Calculations on a substitutional indium impurity at the aluminum site (site 1 of 2) in C14 ZrAl₂ (1/24 substitution) with DFT-PBEsol yield an energy of substitution of 0.7 eV.
Calculations on a (110)-oriented In1 N2 Sc1 surface (P4/mmm) (4.6 Å thick) with DFT (LDA) (remark: doubtful: it includes the strain energy of another functional's geometry) yield a surface energy σ of 1.2 J/m^2.
With rev-vdW-DF2, we obtain for a sheet of Hf3ZrS8 a calculated energy band gap of 1.2 eV.
With DFT (LDA), we obtain for the (100) surface of NaSn2 (Fmmm) (11.6 Å film) (remark: doubtful: it includes the strain energy of another functional's geometry) a surface energy σ of 0.4 J/m^2.
With DFT-PBE, we obtain for LaAu2Si2 (I4/mmm) a unit cell dimension a of 4.390 angstrom and a unit-cell edge length c of 10.29 angstrom. When LaAu2Si2 (I4/mmm) is measured, a = 4.337, c = 10.18 Å (diffraction).
Calculations on a (100) slab of Ni1 Si1 (thickness ≈ 10 Å, Ge substituted for the outermost Si) with DFT-PBE yield a WF of 4.6 eV.
Calculations on Cd3 Se2 Te2 Zn1 (Fmm2) with DFT-r2SCAN yield a cell volume per atom of 30 Å³ per atom.
Calculations on Cr1 O4 Ta1 (Pmn2₁) with r2SCAN+rVV10 yield a largest local spin magnetic moment μ_spin of 2.340 μB.
Calculations on a neutral phosphorus monovacancy (next to 3 Nb and 3 Ta) in Nb2 P3 Ta1 (P6̄m2) (cell size N_atoms = 24) with vdW-DF-cx yield a D(E) averaged from about 0.4 eV below to about 0.4 eV above EF of 0.406 states/eV per atom.
With SCAN, we obtain for SnSi7 (Amm2) a calculated maximum bandgap in the neighbourhood of the Fermi energy of 0.403 eV and a calculated highest occupied to lowest unoccupied eigenvalue gap of 0.403 eV.
Calculations on a substitutional fluorine impurity at the oxygen site (site 5 of 5) in Ge1 O4 Si1 (C2) (1/24 substitution) with SevenNet-l3i5 (machine-learned potential) yield an energy of substitution of 1.3 eV.
With MACE-MPA-0 (machine-learned potential), we obtain for As2 Ga8 N5 P1 (Imm2) an E_f of -0.2 eV atom⁻¹.
Calculations on a (112̄0)-oriented Ge3 Pb1 surface (P3m1) (10.5 Å thick) with DFT-r2SCAN yield a D(E) averaged from about 0.2 eV below to about 0.2 eV above EF of 0.287 states/eV per atom.
Calculations on Ge3 Si2 Sn1 (P3m1) with DFT (LDA) yield a D(E) averaged from about 0.4 eV below to about 0.4 eV above EF of 0.089 states/eV per atom.
With PET-OMat-S+D3(BJ) (machine-learned potential), we obtain for a neutral S interstitial in Mg3CdS4 (Pm-3m) (32-atom cell, from the pure elements) an energy of formation of 1.8 eV.
Calculations on hcp Cd (P63/mmc) with DFT-PBEsol yield a cell volume per atom of 21 Å³ per atom. Measurements on Cd (P63/mmc) find a volume of 21.59 Å³/atom (diffraction).